{"compound": "Pd2CaAs2", "space_group": "I4/mmm", "system": "(100) surface, 4.4-Å-thick slab", "method": "PBE", "remark": "doubtful", "density of states within about 0.2 eV of the Fermi energy [states/eV per atom]": 0.443}
{"compound": "AgCuIn4", "space_group": "I422", "system": "(100) surface, 13.5 Å film", "method": "PBEsol", "workfunction [eV]": 4.10}
{"compound": "ordered In0.4Ga0.2Al0.4P", "space_group": "R3m", "method": "HSE06+D3(BJ)", "calculated min. direct gap [eV]": 2.016}
{"compound": "Cu3Au-type InLa3", "method": "r2SCAN", "density of states within about 0.4 eV of the Fermi energy [states/eV per atom]": 1.192}
{"compound": "lautite (CuAsS)", "space_group": "Pnma", "system": "point defect V_S⁰, relative to the pure elements, supercell of 24 atoms", "method": "PET-MAD-S 1.6 (machine-learned potential)", "formation energy E_f [eV]": 2.10}
{"compound": "Fe2NiSi", "space_group": "F-43m", "system": "(110) surface, 5.9 Å film", "method": "SevenNet-l3i5 (machine-learned potential)", "γ_surf [J m-2]": 1.43}
{"compound": "Ta3Nb2CrN6", "space_group": "P3", "method": "PBEsol", "average volume per atom [Å^3/atom]": 10.9}
{"compound": "ordered Cd0.5Hg0.5S0.5Te0.5", "space_group": "R3m", "system": "(11-20) surface, 4.4-Å-thick slab", "method": "HSE06", "ionization potential (IP) [eV]": 5.93}
{"compound": "CuPt-ordered InP0.5As0.5", "system": "(11-20) surface, 8.5-Å-thick slab", "method": "PBE0@PBE", "electron affinity χ [eV]": 3.43}
{"compound": "Ni2AsI", "space_group": "P-6m2", "system": "(11-20) surface, 5.6-Å-thick slab", "method": "LDA", "γ_surf [J m-2]": 0.77}
{"compound": "ordered In0.25Ga0.5Al0.25As", "space_group": "R3m", "system": "point defect Ru_Ga (site 1 of 4), sublattice concentration 1/12", "method": "r²SCAN+D3(BJ)", "total spin moment ms of the cell [μB]": 1, "maximum site-projected spin moment [μB]": 0.548}
{"compound": "PtZrGe2", "space_group": "Pmn2_1", "system": "(010) surface, 12.5-Å-thick slab", "method": "PBEsol", "remark": "doubtful: it includes the strain energy of another functional's geometry", "γ_surf [J m-2]": 1.32}
{"compound": "Ni6PGaSn", "space_group": "P-6", "method": "PBE", "formation energy per atom [eV atom⁻¹]": -0.34}
{"compound": "PdCo", "space_group": "P-6m2", "system": "(11-20) surface, 6.6-Å-thick slab", "method": "PBEsol", "γ_surf [J m-2]": 2.15}
{"compound": "scheelite-type yttrium arsenate", "space_group": "I4_1/a", "method": "r2SCAN", "average volume per atom [Å^3/atom]": 11.7, "experiment": "YAsO4 (I41/amd): volume 12.40 Å³/atom (diffraction)"}
{"compound": "HCdOCl", "space_group": "P6_3mc", "system": "point defect P_O, sublattice concentration 1/8", "method": "PBE", "total spin moment ms of the cell [μB]": 1, "maximum site-projected spin moment [μB]": 0.517}